SiC (P3m1) by DFT-PBEsol → atomic volume 10 Å³/atom; vs measured: SiC (R3m): volume = 10.35 Å³/atom (diffraction)
W3MoO12 (R-3), +2% biaxial strain in the (11-20) plane, other dimensions held by PET-OMAD-S (machine-learned potential) → E_strain 2.638 meV atom⁻¹, half-trace of the in-plane stress tensor (compression negative) 1.905 GPa
L12 Pt₃Sc by DFT-PBEsol → N(E) within ~0.2 eV of E_F 0.660 states/eV per atom, Fermi velocity averaged over the Fermi surface 3.980 10⁵ m/s, Hill shear modulus 109.2 GPa, modulus of elasticity (Hill average) 282.7 GPa, elastic tensor component C11 335.7 GPa, elastic tensor component C12 176.1 GPa
W₂AlCuO₈ (C2/c) by DFT-PBEsol → computed bandgap energy 0.9 eV
ordered Mg₀.₂₅Cd₀.₇₅S (Amm2) by PBE+D3(BJ) → atomic volume 24 Å³/atom
monoclinic SnK₂Cl₆, biaxially strained by +1.6% in the (010) plane by DFT-PBEsol → CBM effective mass 0.75 m_e
Tl₂SbBr (P-6m2) by rev-vdW-DF2 → N(E) within ~0.2 eV of E_F 0.273 states/eV per atom
ordered FeGa₁.₅Al₁.₅ (P2/m), biaxially strained by +0.5% in the (001) plane by DFT-PBE → longest Fe bond length in the first coordination shell 2.774 Å, lattice strain perpendicular to the (001) planes -0.341 %
CuAu-I Ga₀.₅Al₀.₅As, +1.5% [100] uniaxial strain by PBE+D3(BJ) → CBM effective mass 0.15 m_e
MgGeN₂ (P3m1) by hybrid DFT (HSE06) → computed bandgap energy 1.4 eV; vs measured: MgGeN2 (Pna21): band gap = 4.28 eV (film, optical transmittance)
Al2AsP (R3m), +1.5% biaxial strain in the (11-20) plane by SevenNet-0+D3(BJ) (machine-learned potential) → E_strain 4.255 meV atom⁻¹, half-trace of the in-plane stress tensor (compression negative) 2.119 GPa
Cu2InAlO4 (P2/m) by LDA+U → CBM effective mass 0.49 m_e
ordered Si₂.₅Ge₀.₅N₄ (Pm), biaxially strained by +1.5% in the (001) plane by PET-MAD-S 1.6 (machine-learned potential) → E_strain 6.256 meV atom⁻¹, half-trace of the in-plane stress tensor (compression negative) 6.204 GPa
InGaAsSb (Pmm2), -0.75% biaxial strain in the (001) plane by DFT-PBEsol → lattice parameter a 4.258 Å, lattice constant b 4.292 Å, c-axis lattice parameter 6.162 Å, crystallographic density D_x 5.622 g/cm3, average nearest-neighbor distance 2.576 Å, shortest As–X distance (X in the first shell) 2.521 Å
AlCu₆Ni (R-3m), keeping the PtCu₆Al lattice by DFT (LDA) → average nearest-neighbor distance 2.463 Å, average nearest-neighbor distance at the 14-coordinate Ni site 2.639 Å
ZnMnOTe (P3m1), biaxially strained by +2% in the (0001) plane by CHGNet 0.3.0 (machine-learned potential) → E_strain 4.013 meV atom⁻¹, half-trace of the in-plane stress tensor (compression negative) 1.448 GPa